First-principles data

- orthorhombic Ag2SO4 (space group Fddd): LDA formation energy from the elements -1.06 eV per atom [experiment: formation enthalpy -715 kJ/mol (orthorhombic, 298 K)]
- LuAg2 (space group I4/mmm, #139): HSE06 formation energy from the elements -0.31 eV per atom
- tetragonal TiBe12: revPBE formation energy from the elements -0.14 eV per atom
- BiO(IO3) (space group Pca21, #29): LDA formation energy from the elements -1.06 eV per atom
- orthorhombic CsPbBr3 (space group Pnma, #62): revTPSS formation energy from the elements -1.35 eV per atom
- zircon-type TbPO4: RPBE formation energy from the elements -2.83 eV per atom [experiment: formation enthalpy -1969 kJ/mol (powder, 298.15 K, oxide-melt solution calorimetry)]
- A15 Cr3Si: BEEF-vdW, with its ensemble's spread formation energy from the elements -0.32 eV per atom [experiment: formation enthalpy -138.1 kJ/mol]
- B2 YRh: revTPSS formation energy from the elements -0.76 eV per atom [experiment: formation enthalpy -152 kJ/mol (298 K, high temperature calorimetry)]
- Na2Ta4O11 (space group R-3c): PBE0 formation energy from the elements -2.86 eV per atom
- tetragonal Ru2Ge3: BLYP formation energy from the elements -0.18 eV per atom
- B1 RbF: PBE formation energy from the elements -2.65 eV per atom [experiment: formation enthalpy -133.2 kcal/mol (298 K)]
- Cd2SnO4 (space group Pbam, #55): B3LYP formation energy from the elements -1.38 eV per atom